DFT results

compound  symmetry  system  theory  remark  result  experiment
C2GeSi3  #44  -  PBEsol  -  electronic DOS in a window of about ±0.2 eV centered on the Fermi energy 0.131 states/eV per atom  -
BaC2NiO6  #12  -  PBE+U  -  largest atomic spin magnetic moment 1.830 μB  -
NbOI2  C2  -3% uniaxial strain along [001]  PBE+D3(BJ)  -  V/N 26.3 Å³ per atom  -
Ge2SeSn4Te5  #156  +3% biaxial strain in the (0001) plane, other dimensions held  PBEsol  doubtful  electron band mass 0.21 m₀  -
IrCo3Si4  R3  -3% biaxial strain in the (0001) plane  MACE-MPA-0 (machine-learned potential)  -  V/N 11.1 Å³ per atom  -
AgInO4Sr2  #123  on the lattice of Ba2AgInO4  PBE  doubtful  average high-frequency dielectric constant 4.521; zero-frequency electronic refractive index (directional average) 2.126  -
barium antimonate  #162  +0.8% biaxial strain in the (0001) plane  PBEsol  -  perpendicular strain ε⊥ along the (0001) normal -0.776 %  -
PtGe  R-3m  -  PBE  -  electronic DOS in a window of about ±0.2 eV centered on the Fermi energy 0.467 states/eV per atom; average Fermi velocity 3.012 10⁵ m/s  -
LiPt6Zn  P4/mmm  -  PBE  doubtful: it includes the strain energy of another functional's geometry  formation enthalpy -0.34 eV per atom  -
α-MgH2  P42/mnm  -  PET-MAD-S 1.6+D3(BJ) (machine-learned potential)  -  V/N 9.8 Å³ per atom  volume = 10.27 Å³/atom (diffraction)
molybdenum  #191  -  PBEsol  -  minimum optical phonon frequency ω_min at the Γ point (imaginary modes negative) -206.1 cm⁻¹  -
boron phosphide  #187  -  PBEsol  doubtful: it includes the strain energy of another functional's geometry  relative energy E_rel (reference: P63/mmc structure) 2.62 meV atom⁻¹  -
NbS6Sn2  #164  -  r2SCAN+rVV10  -  V/N 21.9 Å³ per atom  -
NbP2Ta  #44  -  PBE  -  unit-cell parameter a 3.336 angstrom; unit-cell edge length b 3.340 angstrom; lattice parameter c 34.33 angstrom; volumetric mass density 8.748 g/cm3; ⟨dNN⟩ 2.538 angstrom; minimum distance from Ta to its nearest neighbors 2.536 angstrom  -
Pb2SnNbO6  P4/mmm  at 15 GPa  r2SCAN  -  computed bandgap 0.00 eV  -
GeO6Si2  #21  -1% biaxial strain in the (100) plane  PBEsol  doubtful  hole conductivity effective mass (directional harmonic mean) 2.735 m₀  -